Computed values

Task: estimate the rVV10 result for BiBr3 (C2/m) (+0.5% biaxial strain in the (001) plane) (remark: without LO-TO splitting).
Answer: highest-frequency Γ mode without LO–TO splitting 157 cm⁻¹

Task: estimate the PET-MAD-S 1.6 (machine-learned potential) result for Cd4 Hg2 S1 Se4 Te1 (Cm, monoclinic) (remark: without LO-TO splitting).
Answer: highest-frequency Γ mode without LO–TO splitting 250 cm⁻¹

Task: estimate the rVV10 result for LaBr2 (R3m) (+2.4% biaxial strain in the (0001) plane) (remark: without LO-TO splitting).
Answer: highest-frequency Γ mode without LO–TO splitting 167 cm⁻¹

Q: What does DFT (r2SCAN) give for ordered Ga0.5Al0.5Sb (Pmc21, orthorhombic) (remark: without LO-TO splitting)?
A: The highest-frequency Γ mode without LO–TO splitting is 321 cm⁻¹.

Q: What does DFT (PBEsol) give for AlB2PAs2 (Imm2) (at 5 GPa) (remark: without LO-TO splitting)?
A: The highest-frequency Γ mode without LO–TO splitting is 746 cm⁻¹.

Q: What does MACE-MPA-0 (machine-learned potential) give for Ag3 Bi1 Se4 (C2/m, monoclinic) (remark: without LO-TO splitting)?
A: The highest-frequency Γ mode without LO–TO splitting is 185 cm⁻¹.

Q: What does DFT (r2SCAN) give for B2 Co1 Mo2 (Immm, orthorhombic) (+1% (001) biaxial strain, out-of-plane dimension fixed) (remark: without LO-TO splitting)?
A: The highest-frequency Γ mode without LO–TO splitting is 610 cm⁻¹.

Q: What does DFT (PBEsol) give for B3 Ca5 F1 O9 (Cm, monoclinic) (at a pressure of 8 GPa) (remark: without LO-TO splitting)?
A: The highest-frequency Γ mode without LO–TO splitting is 1382 cm⁻¹.

When Bi2 Te3 (R-3m) is measured, the highest zone-centre phonon is 132.1 cm⁻¹ (Raman).
Q: What does DFT (r2SCAN) give for Bi2 Te3 (I41md, tetragonal) (remark: doubtful: it relaxed to a cell whose proportions differ from the given one's by over 8%; without LO-TO splitting)?
A: The highest-frequency Γ mode without LO–TO splitting is 148 cm⁻¹.

Q: What does DFT (r2SCAN) give for N2 Sr1 Zr1 (R-3m, rhombohedral) (remark: without LO-TO splitting)?
A: The highest-frequency Γ mode without LO–TO splitting is 598 cm⁻¹.

Q: What does PET-OMat-S (machine-learned potential) give for Co1 Si2 Zr2 (C2/m, monoclinic) (under uniaxial strain of -2% in the [100] direction) (remark: without LO-TO splitting)?
A: The highest-frequency Γ mode without LO–TO splitting is 411 cm⁻¹.

Q: What does PET-OMat-S (machine-learned potential) give for Ag2 Hg1 Se3 Si1 Te1 (Cm, monoclinic) (+1.5% (001) biaxial strain, out-of-plane dimension fixed) (remark: without LO-TO splitting)?
A: The highest-frequency Γ mode without LO–TO splitting is 359 cm⁻¹.

Q: What does DFT (PBEsol) give for Cu2 Ga2 S1 Se3 (C2, monoclinic) (at a pressure of 3 GPa) (remark: without LO-TO splitting)?
A: The highest-frequency Γ mode without LO–TO splitting is 343 cm⁻¹.

Task: estimate the PET-OMat-S (machine-learned potential) result for Si3 Ti2 V1 (Amm2, orthorhombic) (biaxial ε∥ = -1.6%, (100) plane) (remark: without LO-TO splitting).
Answer: highest-frequency Γ mode without LO–TO splitting 394 cm⁻¹

Task: estimate the PET-OMAD-S (machine-learned potential) result for Ni1 Ti1 Zr2 (P4/mmm, tetragonal) (remark: without LO-TO splitting).
Answer: highest-frequency Γ mode without LO–TO splitting 223 cm⁻¹

Task: estimate the hybrid DFT (HSE06) result for Ga3 In1 N3 Sb1 (P3m1, trigonal) (remark: without LO-TO splitting).
Answer: highest-frequency Γ mode without LO–TO splitting 703 cm⁻¹

Q: What does HSEsol+SOC give for Au1 In1 (P63/mmc, hexagonal) (remark: without LO-TO splitting)?
A: The highest-frequency Γ mode without LO–TO splitting is 175 cm⁻¹.

Task: estimate the DFT (PBEsol) result for Al6 As5 Ga1 P2 (R3m, rhombohedral) (remark: without LO-TO splitting).
Answer: highest-frequency Γ mode without LO–TO splitting 440 cm⁻¹

Q: What does EAM (force field) give for Mg1 Ti5 (P-6m2, hexagonal) (at a pressure of 5 GPa) (remark: without LO-TO splitting)?
A: The highest-frequency Γ mode without LO–TO splitting is 331 cm⁻¹.

Task: estimate the DFT (r2SCAN) result for In2 Ru1 (P4/mmm, tetragonal) (remark: without LO-TO splitting).
Answer: highest-frequency Γ mode without LO–TO splitting 227 cm⁻¹

Q: What does DFT (r2SCAN) give for Au1 Cu1 Hg1 S4 Si1 (I-4, tetragonal) (remark: without LO-TO splitting)?
A: The highest-frequency Γ mode without LO–TO splitting is 484 cm⁻¹.

Experiment gives CdS (F-43m) a highest zone-centre phonon of 246 cm⁻¹ (film, 4.1 nm, 100 K, in situ resonant Raman).
Task: estimate the DFT (PBEsol) result for zinc-blende CdS (+1.5% shear deformation between [110] and [001]) (remark: without LO-TO splitting).
Answer: highest-frequency Γ mode without LO–TO splitting 233 cm⁻¹

Q: What does DFT (PBEsol) give for Hf1 N2 Zn1 (R-3m, rhombohedral) (remark: without LO-TO splitting)?
A: The highest-frequency Γ mode without LO–TO splitting is 812 cm⁻¹.

Q: What does PET-OMat-S+D3(BJ) (machine-learned potential) give for Al3 As1 Ga1 Sb3 (R3m, rhombohedral) (remark: without LO-TO splitting)?
A: The highest-frequency Γ mode without LO–TO splitting is 362 cm⁻¹.

Q: What does DFT (r2SCAN) give for Nb1 Se12 Y6 (R-3, rhombohedral) (remark: without LO-TO splitting)?
A: The highest-frequency Γ mode without LO–TO splitting is 235 cm⁻¹.

Task: estimate the PET-MAD-S 1.6 (machine-learned potential) result for Pb4 S1 Se2 Te1 (P4/mmm, tetragonal) (remark: without LO-TO splitting).
Answer: highest-frequency Γ mode without LO–TO splitting 184 cm⁻¹

Task: estimate the HSEsol result for Ga2 Mg3 Rh1 (Immm, orthorhombic) (under uniaxial strain of +2% in the [100] direction) (remark: doubtful: it relaxed to a cell whose proportions differ from the given one's by over 8%; without LO-TO splitting).
Answer: highest-frequency Γ mode without LO–TO splitting 298 cm⁻¹

Q: What does DFT (PBEsol) give for Ga1 Ge1 I1 O6 (P312, trigonal) (constrained to the GaPbIO6 lattice) (remark: without LO-TO splitting)?
A: The highest-frequency Γ mode without LO–TO splitting is 621 cm⁻¹.

Q: What does DFT (r2SCAN) give for Ca1 H1 P1 Zn1 (R-3m, rhombohedral) (remark: without LO-TO splitting)?
A: The highest-frequency Γ mode without LO–TO splitting is 1317 cm⁻¹.

In the lab, unstrained Nb2O5 (N, C2/m) shows a highest zone-centre phonon of 995 cm⁻¹ (298 K).
Task: estimate the HISS result for R-Nb2O5 (C2/m) (-3% uniaxial strain along [001]) (remark: without LO-TO splitting).
Answer: highest-frequency Γ mode without LO–TO splitting 849 cm⁻¹

Q: What does DFT (r2SCAN) give for C1 F2 N2 Sr2 (P-3m1, trigonal) (under uniaxial strain of -0.5% in the [1-100] direction) (remark: without LO-TO splitting)?
A: The highest-frequency Γ mode without LO–TO splitting is 2121 cm⁻¹.

Q: What does vdW-DF3-opt2 give for Au1 Br1 Ca2 O2 (R-3m, rhombohedral) (remark: without LO-TO splitting)?
A: The highest-frequency Γ mode without LO–TO splitting is 586 cm⁻¹.